- lithium cyanamide (Pnnm): r²SCAN+rVV10 D<sub>calc</sub> 1.75 g cm⁻³, crystal binding energy relative to isolated atoms 4.85 eV atom⁻¹; vs lab value: Li2CN2 (tetragonal, I4/mmm): density 1.51 g/cm³
- SrCs<sub>2</sub>SiSe<sub>4</sub> (P2<sub>1</sub>/c): r2SCAN compression modulus 19 GPa
- molybdenum(VI) oxide (I4/m): r²SCAN+U D<sub>calc</sub> 4.52 g cm⁻³, energy relative to competing phases 59 meV/atom; vs lab value: MoO3 (orthorhombic, Pnma): density 4.71 g/cm³
- ZnZr<sub>2</sub>Mg<sub>6</sub> (I4/mmm): r²SCAN+rVV10 total magnetic moment per atom 0.00 μB/atom
- MgKRbCl<sub>4</sub> (Pnma): DD-r²SCANH with spin-orbit coupling calculated energy band gap 9.16 eV
- SrBaSi (F-43m): r²SCAN+rVV10 formation enthalpy -0.42 eV atom⁻¹
- pyrochlore neodymium stannate: r2SCAN formation enthalpy -2.79 eV atom⁻¹; vs lab value: formation enthalpy -3061 kJ/mol (drop solution calorimetry with the oxides' enthalpies)
- caesium sulfide (0001) surface (P-3m1): r²SCAN+rVV10 surface energy σ 0.08 J/m2
- cubic perovskite barium ruthenate: r2SCAN volume per atom 12.9 A^3/atom; vs lab value: BaRuO3 (R-3m): volume 13.78 Å³/atom (diffraction)
- α-NaVO3 (C2/c): HSE06 calculated energy band gap 4.84 eV; vs lab value: band gap 3.1 eV (powder, 295 K, diffuse reflectance)
- Nb<sub>4</sub>Ti<sub>4</sub>C<sub>5</sub>N<sub>3</sub> (R-3m): r2SCAN volume per atom 10.5 A^3/atom
- skutterudite Ge<sub>3</sub>Ir<sub>2</sub>S<sub>3</sub>: r²SCAN+rVV10 D<sub>calc</sub> 8.09 g cm⁻³, energy relative to competing phases -100 meV/atom, crystal binding energy relative to isolated atoms 5.17 eV atom⁻¹; vs lab value: IrGe1.5S1.5 (alloy, skutterudite-type, ordered anions, R-3): density 8.12 g/cm³ (298 K, X-ray density)
- ReBiO<sub>4</sub> (102) surface (Cmcm): r2SCAN vacuum work function 4.71 eV
- MnBe<sub>2</sub>Te<sub>3</sub> (Imm2): HSE06 calculated min. direct gap 2.62 eV
- HgAg<sub>2</sub>SiTe<sub>4</sub> (I-42m): r²SCAN+rVV10 formation enthalpy -0.10 eV atom⁻¹
- InPt<sub>3</sub>Fe<sub>9</sub>LaSrSb<sub>36</sub> (P3): r2SCAN D<sub>calc</sub> 8.23 g cm⁻³, energy relative to competing phases 34 meV/atom, crystal binding energy relative to isolated atoms 3.30 eV atom⁻¹
- ordered Ba<sub>0.5</sub>Sr<sub>0.5</sub>MnO<sub>3</sub> (Fm-3m): r²SCAN+U compression modulus 179 GPa
- Ta<sub>2</sub>BeO<sub>6</sub> (P4<sub>2</sub>/mnm): r2SCAN r2SCAN-calculated ε<sub>inf</sub> 5.07
- Ge4Te3S (R3m), temperature: 300, bands: hse06, doping: 19: Boltzmann transport with scattering in proportion to the density of states (r²SCAN's bands fitted to HSE06's, with spin-orbit coupling) Seebeck coefficient at 300 K and an electron concentration of 10¹⁹ cm⁻³ (scattering rate proportional to the DOS) -193 μV/K, Seebeck coefficient at 300 K and a hole concentration of 10¹⁹ cm⁻³ (scattering rate proportional to the DOS) 37 μV/K
- gadolinia (01-12) surface (R-3c): r2SCAN IP 4.44 eV
- ordered Sr<sub>0.5</sub>Ca<sub>0.5</sub>NiH<sub>3</sub> (Fm-3m): r2SCAN polarization-dependent reflectance difference (555 nm) 0 points
- TiSn3O5 (P4mm): r2SCAN volume per atom 15.1 A^3/atom
- Al<sub>4</sub>Ru<sub>3</sub>Fe<sub>3</sub>Si<sub>6</sub> (P-4n2): r2SCAN volume per atom 12.8 A^3/atom
- Si<sub>2</sub>Se<sub>3</sub> (P-31m): r2SCAN calculated energy band gap 2.72 eV
- ordered K<sub>0.5</sub>Na<sub>0.5</sub>AlSb<sub>4</sub> (P2<sub>1</sub>/m): HSE06 calculated min. direct gap 0.69 eV
- Bi<sub>5</sub>Ti<sub>3</sub>Cs (P6/mmm), spin-orbit: if heavy: the bands' velocities (r²SCAN, with PBEsol's spin-orbit correction) plasma frequency ω<sub>p</sub> (r²SCAN, with any spin-orbit correction) 3.44 eV
- FeHf (Pm-3m): r2SCAN D<sub>calc</sub> 12.73 g cm⁻³, energy relative to competing phases 56 meV/atom, crystal binding energy relative to isolated atoms 5.69 eV atom⁻¹, density of states at the Fermi level 0.35 per eV per atom
- Ta<sub>2</sub>Ti<sub>2</sub>Cu<sub>3</sub>O<sub>12</sub> (Pn-3): r²SCAN+U compression modulus 234 GPa
- V2SiTe4 (P-1): r²SCAN+rVV10 formation enthalpy -0.41 eV atom⁻¹
- Mg2Ta2V2O9 (P-3c1): HSE06 calculated min. direct gap 2.07 eV, calculated band-gap energy (incl. SOC) 1.92 eV
- CsCuO2 (Cmcm): r²SCAN+U total magnetic moment per atom 0.00 μB/atom
- InFe<sub>2</sub>CuSe<sub>4</sub> (I-42m): r2SCAN formation enthalpy -0.43 eV atom⁻¹